With PBE+D3(BJ), we obtain for In-site Zn in ordered In$_{0.25}$Ga$_{0.75}$Se (space group P3m1, trigonal) (1 out of 4) a lattice constant a of 3.837 Å, a lattice constant c of 15.81 Å, a mean distance from the doped site to its 4 nearest neighbours of 2.448 Å and a change in volume per atom of -1.983 %. Calculations on Ge$_{2}$Sb$_{2}$Te$_{5}$ (GST225) (space group Cm, monoclinic) with PBEsol yield a lattice constant a of 13.32 Å, a lattice constant b of 6.016 Å and a lattice constant c of 9.419 Å. With PBE+D3(BJ), we obtain for MgZnSn4O10 (space group Amm2) a computed widest gap near the Fermi level of 1.237 eV and a computed gap between filled and empty levels of 1.237 eV. With PBEsol, we obtain for a (11$\bar{2}$0) slab of ordered Hf$_{0.75}$Zr$_{0.25}$N (space group R$\bar{3}$m, rhombohedral) (slab thickness = 8.0 Å) a density of states within about 0.2 eV of the Fermi level of 0.530 states/eV per atom. Calculations on a (1 1 1) slab of fluorite-type strontium difluoride (slab thickness = 16.6 Å) with PBEsol+D3(BJ) yield an ionization potential of 7.40 eV. In experiments on SrF2 (Fm-3m), the ionisation energy is 10.96 eV (printed as work function, Fermi energy plus half the gap). Calculations on ordered Sc$_{0.5}$In$_{0.5}$N (space group R3m, rhombohedral) with PBEsol yield a volume of 14.8 Å³/atom. Calculations on a neutral missing Sb atom in CsMnSb (space group P4/nmm, tetragonal) (24-atom simulation cell) with PBEsol (remark: doubtful) yield a net spin moment of the cell of 0.333 μB and a largest spin moment on one atom of 3.909 μB. With PBEsol, we obtain for C-site F in Hf$_{2}$TiCN$_{2}$ (space group P3m1, trigonal) (1 out of 4) a density of states within about 0.4 eV of the Fermi level of 0.334 states/eV per atom. Calculations on neutral antisite Br on the As sublattice in Sr3AsBr3 (space group Pm-3m, #221) (cell size N_atoms = 28) with r2SCAN yield a mean outward shift of the defect site's first shell of neighbours of 0.159 Å and a largest shift of a host atom of 0.159 Å. With PW91, we obtain for As-site Si (site 2 of 2) in CrAsBr (space group R3m, rhombohedral) (dopant: Si, 25%) a net spin moment of the cell of 9 μB and a largest spin moment on one atom of 2.593 μB. With PBEsol, we obtain for B-site P in TiNbB$_{4}$ (space group P6/mmm, hexagonal) (1 out of 16) a density of states within about 0.4 eV of the Fermi level of 0.313 states/eV per atom. With RPBE, we obtain for a (1 1 0) slab of TiSnS$_{4}$ (space group Imma, orthorhombic) (slab thickness = 5.0 Å) (remark: doubtful: it includes the strain energy of another functional's geometry) a surface energy of 0.10 J/m2. With PBE, we obtain for a (1 0 0) slab of InAl$_{2}$P$_{3}$ (space group Cmc2$_{1}$, orthorhombic) (slab thickness = 6.0 Å) an ionization potential of 5.83 eV. Calculations on ordered Cd$_{0.5}$Hg$_{0.5}$Te (space group P$\bar{4}$m2, tetragonal) with Stillinger-Weber (force field) yield a volume of 33.8 Å³/atom. Calculations on a (1 1 0) slab of TaTiRu$_{2}$ (space group P4/mmm, tetragonal) (slab thickness = 6.5 Å) with PBE yield a work function of 4.70 eV. With PET-OMat-S (machine-learned potential), we obtain for a (1 0 0) slab of Ti$_{3}$CN$_{2}$ (space group C2/m, monoclinic) (slab thickness = 4.5 Å) a surface energy of 3.29 J/m2. With LDA, we obtain for Nb-site Ta in HfNbS$_{4}$ (space group P$\bar{3}$m1, trigonal) (1 out of 4) (remark: doubtful: it includes the strain energy of another functional's geometry) a substitution energy of -0.02 eV. With PBE0@PBE, we obtain for a (0 1 0) slab of ordered Hf$_{0.5}$Zr$_{0.5}$O$_{2}$ (space group Pc, monoclinic) (slab thickness = 5.2 Å) a computed band gap of 6.54 eV. Calculations on a (0 0 1) slab of tetragonal tungsten silicide (slab thickness = 7.9 Å) with PBE yield a work function of 4.52 eV. Experiment gives WSi2 (I4/mmm) a work function of 4.62 eV. Calculations on GaIn$_{2}$P$_{2}$As (space group P3m1, trigonal) with LDA yield a lattice constant a of 4.070 Å and a lattice constant c of 9.954 Å. Calculations on NaLiTa2O6 (space group R3) with PW91 (remark: doubtful: it includes the strain energy of another functional's geometry) yield a formation energy of -2.70 eV/atom. With LDA, we obtain for a (0 1 0) slab of orthorhombic zinc silicon nitride (space group Pna2$_{1}$, orthorhombic) (slab thickness = 9.4 Å) an electron affinity of 3.52 eV. With optB86b-vdW, we obtain for TlAlPAs (space group P3m1) (remark: doubtful: it includes the strain energy of another functional's geometry) a formation energy of -0.10 eV/atom. Calculations on the (11-20) surface of CdZnS2 (space group R3m) (6.0 Å film) with WC yield an ionization potential of 6.02 eV. With WC, we obtain for Ni3In2Sb2 (space group C2/m) a computed band gap of 0.00 eV. Calculations on a sheet of In2GaS3 with PET-MAD-S 1.6 (machine-learned potential) yield a formation energy of -0.71 eV/atom. With LDA, we obtain for the (110) surface of TaC (space group F-43m) (8.4 Å film) a work function of 4.44 eV. As measured, TaC (Fm-3m) has a work function of 4.38 eV. Calculations on simple cubic germanium with PBE yield a density of states within about 0.4 eV of the Fermi level of 0.504 states/eV per atom, a shear modulus (Hill average) of 23.65 GPa, a Young's modulus (Hill average) of 63.69 GPa, an elastic constant C11 of 148.4 GPa, an elastic constant C12 of 29.66 GPa and an elastic constant C44 of 11.32 GPa. Experimentally, Ge (Fd-3m) has a shear modulus of 52 GPa (300 K, sqrt(C44(C11-C12)/2) from single-crystal constants) and a Young's modulus of 130 GPa. Calculations on ordered Si$_{0.5}$Sn$_{0.5}$ (space group P3m1, trigonal) with PBEsol yield a lattice constant a of 4.206 Å and a lattice constant c of 21.01 Å. With PBE+D3, we obtain for a neutral missing Ge atom in Ge$_{3}$N$_{4}$ (trigermanium tetranitride) (space group I$\bar{4}$3d, cubic) (28-atom simulation cell) a net spin moment of the cell of 4 μB and a largest spin moment on one atom of 0.693 μB. Calculations on a nanosheet of VSe$_{2}$ (vanadium(IV) selenide) (space group P$\bar{3}$m1, trigonal) (3-layer) with PBE+D3(BJ) (remark: not the ground state) yield a magnetic moment of 0.14 μB/atom. Calculations on Si-site P (site 5 of 5) in ordered Sn$_{0.375}$Si$_{0.625}$ (space group P3m1, trigonal) (dopant: P, 5%) with revPBE (remark: doubtful) yield a density of states within about 0.4 eV of the Fermi level of 0.205 states/eV per atom.